According to TPSS, TiIrGe (P-6m2, No. 187) has an electronic density of states near the Fermi level (within about 0.2 eV) of 0.650 states/eV per atom and an average Fermi velocity of 4.378 10⁵ m/s.

At the r²SCAN level, Ba2Lu2O5 (P4/mmm, No. 123) (+3% biaxial strain in the (001) plane) shows a calculated VBM–CBM gap of 2.45 eV.

According to LDA, AlBiO2 (C2/m, No. 12) has a V/N of 13.3 Å^3/atom.

According to r²SCAN, MoPd3 (I4/mmm, No. 139) has an electronic density of states near the Fermi level (within about 0.2 eV) of 0.709 states/eV per atom, an average Fermi velocity of 4.013 10⁵ m/s, a GH of 95.23 GPa, a Hill-averaged Young's modulus of 251.2 GPa, a c11 of 311.5 GPa and a c12 of 206.7 GPa.

At the PET-OMat-S (machine-learned potential) level, CaV2O5 (Pmmn, No. 59) (remark: without LO-TO splitting) shows a maximum zone-center phonon frequency (no LO-TO splitting) of 897 1/cm. In the lab, CaV2O5 (Pmmn) shows a highest zone-centre phonon of 956 cm⁻¹ (unpolarized infrared reflectivity).

According to HSE06, Sr2Ir2GaGe (P4mm, No. 99) has a calculated VBM–CBM gap of 0.00 eV.

At the PBEsol level, Sn3GeSe8 (C2, No. 5) shows an effective mass of electrons of 0.17 mₑ.

At the LDA level, InAsO4 (I4_1/amd, No. 141) shows a lowest ω_opt(Γ) (< 0 if imaginary) of 44.21 1/cm.